DFT results

Crystal & Symmetry & Case & Functional & Result & measured \\
\hline
Ni₃PdFe₃Mn & P4mm, #99 & - & PET-OMat-S (machine-learned potential) & bulk modulus 178 GPa & - \\
TeI & - & isolated sheet, +1.5% equibiaxial in-plane strain & WC & calculated lowest direct bandgap 0.770 eV & - \\
CdHgSe2 & P3m1 & - & SevenNet-l3i5 (machine-learned potential) & V/N 30 A^3/atom & - \\
Pt₂Mg & Fd3̄m, #227 & - & PET-OMAD-S (machine-learned potential) & formation energy from the elements -0.6 eV/atom & - \\
Al2PAs & P3m1 & on the lattice of Ga2PAs & PW91 & calculated energy gap 1.8 eV & - \\
zinc blende MgO & - & - & DFT-PBE & calculated energy gap 3.2 eV & MgO (NaCl type, Fm-3m): band gap = 8.0 eV \\
BN & P6̄m2, #187 & biaxially strained by +1% in the (0001) plane & optB88-vdW & calculated energy gap 4.2 eV & unstrained BN (P-6m2): optical gap = 6.04 eV (deep-UV cryogenic micro-photoluminescence of the exciton) \\
Al₄GaInN₆ & Cm, #8 & - & DFT-PBEsol & V/N 11 A^3/atom & - \\
CuCdSSe & Pmm2, #25 & - & MACE-MPA-0 (machine-learned potential) & Hill shear modulus 13.52 GPa; E_VRH 37.46 GPa; ν (Hill average) 0.385; longitudinal acoustic velocity (polycrystalline average) 3.769 km s⁻¹; speed of sound (shear waves, polycrystal) 1.629 km s⁻¹; elastic Debye temperature θ_D 191.6 K & - \\
Cs2KAgF6 & Fm-3m & - & DFT (r2SCAN) & mean density of states in a window of roughly ±0.2 eV centred on E_F 1.046 states/eV per atom & - \\
ordered CdHf₀.₅Ti₀.₅O₃ & R3, #146 & - & DFT-PBE & mass density 7.026 g/cm^3; mean nearest-neighbor separation 2.049 Å; lattice parameter along the a axis 5.573 Å; c-axis lattice parameter 14.42 Å; ⟨d_NN⟩ (Ti site, 6-fold coordination) 2.015 Å & - \\
CoMn & P6̄m2, #187 & uniaxial strain ∥ [0001]: -1.5% & DFT (r2SCAN) & mean ε_trans 0.367 % & - \\
PbSiGe₂ & Pmm2, #25 & uniaxial strain ∥ [100]: +4.5% & LAK & V/N 29 A^3/atom & - \\
VTi₃Si₈ & Cm, #8 & - & DFT-PBE & calculated energy gap 0.0 eV & - \\
TaWReAsP2 & Cm & - & DFT (LDA) & formation energy from the elements -0.4 eV/atom & - \\
Fe₃Mo₃C & Fd3̄m, #227 & - & DFT-PBE & lattice parameter along the a axis 11.03 Å & a = 11.1 Å (E9_3) \\
Y5AsSe3Te3 & P3m1 & - & PBE+D3(BJ) & formation energy from the elements -1.1 eV/atom & - \\
SnSSe & - & sheet & DFT-PBEsol & calculated lowest direct bandgap 1.304 eV & - \\
RhPt3O8 & P2/m & - & MACE-MPA-0 (machine-learned potential) & lowest zone-center optical phonon frequency (negative if imaginary) 100.6 cm-1 & - \\
HfReS2Se2 & P-6m2 & on the lattice of MoReS2Se2 & PBE+D3(BJ) & magnetization M 0.1 μB per atom & - \\
TiMo4Cr3N8 & P3m1 & at 6 GPa & MACE-MPA-0 (machine-learned potential) & V/N 9 A^3/atom & - \\
Bi₃Al₂Ga & P3m1, #156 & at the lattice parameters of GaAl₂Sb₃ & DFT-PBE & calculated energy gap 0.0 eV & - \\
KAlHf2O6 & P4/mmm & - & DFT-PBEsol & V/N 13 A^3/atom & - \\
PbSi₇C₈ & P3m1, #156 & at a pressure of 8 GPa & DFT (LDA) & relative volume variation -3.555 % & - \\
GeSi₂C₃ & P3m1, #156 & - & rev-vdW-DF2 & V/N 12 A^3/atom & - \\
MoTi₃Si₈ & C222, #21 & biaxially strained by +1% in the (001) plane & CHGNet 0.3.0 (machine-learned potential) & V/N 14 A^3/atom & - \\
Ti & Fm3̄m, #225 & - & PET-OMat-S (machine-learned potential) & Hill shear modulus 34.30 GPa; E_VRH 90.74 GPa; elastic tensor component C11 116.0 GPa; elastic tensor component C12 70.13 GPa; elastic tensor component C44 44.88 GPa & Ti (P63/mmc): shear modulus = 43.8 GPa (293 K, isotropic aggregate), Young's modulus = 115.7 GPa (293 K) \\
InNaS₂ & R3̄m, #166 & biaxially strained by -1.2% in the (0001) plane & PET-OMat-S+D3(BJ) (machine-learned potential) & total energy per atom referenced to zero strain 2.413 meV per atom; average in-plane normal stress (+ tensile, − compressive) -1.620 GPa & - \\
LaB3O6 & C2/c & -1.2% biaxial strain in the (001) plane & HSE06@PBE & calculated lowest direct bandgap 8.049 eV & - \\
K₆S₂HCl & C2, #5 & - & DFT-PBEsol & mean first-shell distance at the K site 2.919 Å & - \\
InLiS₂ & P3m1, #156 & - & MACE-MPA-0 (machine-learned potential) & elastic tensor component C44 12.10 GPa; ν (Hill average) 0.309; longitudinal acoustic velocity (polycrystalline average) 4.082 km s⁻¹; speed of sound (shear waves, polycrystal) 2.145 km s⁻¹; elastic Debye temperature θ_D 248.7 K & - \\
ordered Cd₀.₂₅Zn₀.₇₅S₀.₆₂₅Se₀.₃₇₅ & P3m1, #156 & biaxially strained by +1.5% in the (112̄0) plane & Stillinger-Weber (force field) & total energy per atom referenced to zero strain 3.964 meV per atom; average in-plane normal stress (+ tensile, − compressive) 1.861 GPa & - \\